Computed values

- tetragonal Ir1 Mg2 Si2 (P4/mbm): r²SCAN+SOC atomic volume 16.1 A^3/atom
- tetragonal ordered In₀.₄Ga₀.₆As (I4̄m2): HISS+SOC calculated smallest direct gap 0.964 eV; vs observed: In0.4Ga0.6As (alloy, F-43m): band gap = 0.9 eV (polycrystal, direct, n-type, extrapolated to 0 K, optical absorption)
- Hf3TaN3 (R3m): r²SCAN+D3(BJ)-ATM formation energy -1.44 eV/atom
- cubic Cr2 Pt1 (Fd3̄m): DFT (LDA) atomic volume 12.1 A^3/atom
- chalcopyrite ZnSnN2 (I-42d): AFQMC E_coh 3.725 eV/atom
- L12 AgCu3 (Pm-3m): DFT-HSE06 incompressibility 114 GPa
- Au3TaSe2Te2 (Cmm2): DFT-r2SCAN hole effective mass (harmonic mean over directions) 0.344 m_e, polycrystalline shear modulus in the Voigt-Reuss-Hill approximation 16.79 GPa, Young's modulus (Voigt–Reuss–Hill average) 42.81 GPa, Hill-averaged Poisson ratio 0.275, isotropic aggregate V_P 2.545 km/s
- trigonal Ag2 Al1 Y3 (P3̄m1): DFT (LDA) formation energy -0.40 eV/atom
- tetragonal ordered PbS₀.₅Se₀.₅ (P4̄m2): DFT-r2SCAN lowest optical-branch frequency at the BZ center (negative for an imaginary mode) -38.53 cm^-1
- hexagonal Rh1 Si1 Ti1 (P6₃/mmc): DFT-PBEsol average DOS within approximately ±0.2 eV of the Fermi level 0.658 states/eV per atom, polycrystalline shear modulus in the Voigt-Reuss-Hill approximation 64.58 GPa, Young's modulus (Voigt–Reuss–Hill average) 175.3 GPa, C11 357.2 GPa, C12 187.6 GPa, C13 130.0 GPa
- orthorhombic Ag1 Te1 Tl1 (Pnma), +1.6% biaxial strain in the (001) plane: DFT-PBEsol atomic volume 27.0 A^3/atom; vs observed: unstrained Ag1 Te1 Tl1 (Pnma): volume = 27.44 Å³/atom (diffraction)
- ferroelectric orthorhombic hafnium dioxide, -3% uniaxial strain along [010]: DFT-PBEsol atomic volume 10.7 A^3/atom; vs observed: unstrained HfO2 (P21/c): volume = 11.53 Å³/atom (diffraction)
- monoclinic Cu2 Ni1 O4 Si1 (P2/m), +0.8% uniaxial strain along [001]: AM05+U largest on-site spin moment 1.741 μ_B, E(ε) − E(0) 0.412 meV/atom, tension-positive uniaxial stress 1.890 GPa
- hexagonal Ag1 Au1 K6 O2 (P6̄m2): mTASK calculated electronic band gap 2.06 eV
- rhombohedral ordered ReSTe₀.₇₅Se₀.₂₅ (R3m), +1% biaxial strain in the (0001) plane: DFT-HSE06 atomic volume 20.8 A^3/atom
- monoclinic Cs1 Ge1 Rb1 S4 Th1 (P2/m): DFT-HSE06 (remark: without LO-TO splitting) highest optical phonon frequency at Γ 303 cm^-1